Simulation summary

Experimentally, Cs2F6Zr (P-3m1) has a volume of 19.81 Å³/atom (diffraction). At the DFT (r2SCAN) level, Cs2F6Zr (space group Pnnm) shows a mean atomic volume of 20 Å³ per atom.

At the DFT (r2SCAN) level, Ba2CuO3 (space group Immm) shows a mean atomic volume of 17 Å³ per atom.

At the DFT (r2SCAN) level, B3C5Ce2 (space group Amm2) shows a mean atomic volume of 11 Å³ per atom.

According to DFT (r2SCAN), monoclinic O3RbTa has a calculated density of 6.27 g/cm3, an E_compound − E_competing phases of -30 meV per atom and a cohesive energy of 6.30 eV atom⁻¹.

According to r2SCAN+U, CrMgMnO4 (space group C2/c) has a theoretical E_g of 1.4 eV.

According to r2SCAN+rVV10, AgAsK2Se4 (space group Fddd) has a calculated density of 4.12 g/cm3 and a cohesive energy of 3.03 eV atom⁻¹.

At the DFT (r2SCAN) level, Ge2LuRh2 (space group I4/mmm) shows a calculated density of 10.28 g/cm3, an E_compound − E_competing phases of 25 meV per atom, a cohesive energy of 5.47 eV atom⁻¹ and a DOS at the Fermi level of 0.46 per eV per atom.

At the DFT (r2SCAN) level, CaMg2Pt (space group Pnma) shows a mean atomic volume of 22 Å³ per atom.

According to DFT (PBEsol), Cr4Ge4Zr3 (space group I4/mmm) has a maximum atomic magnetic moment μ_max of 1.66 Bohr magnetons, a magnetisation μ_0M of 0.00 T, a Fermi-level spin polarization magnitude of 0.0 % and an energy gain of the FM state over the most stable alternative spin configuration of -80 meV per magnetic atom.

According to DFT (PBE), NbAu2 (space group P6/mmm) has a calculated density of 15.36 g/cm3, an E_compound − E_competing phases of -59 meV per atom, a cohesive energy of 4.51 eV atom⁻¹ and a DOS at the Fermi level of 0.30 per eV per atom.

At the hybrid DFT (HSE06) level, NiO3V (space group Cmcm) shows a theoretical minimum vertical gap between the valence and conduction bands of 3.79 eV.

Experiment gives MnO (Fm-3m) an ordered moment of 5 μB (for Mn, neutron diffraction). According to r2SCAN+U, MnO (space group Pmn21) has a maximum atomic magnetic moment μ_max of 4.00 Bohr magnetons, a magnetisation μ_0M of 0.00 T and an energy gain of the FM state over the most stable alternative spin configuration of -158 meV per magnetic atom.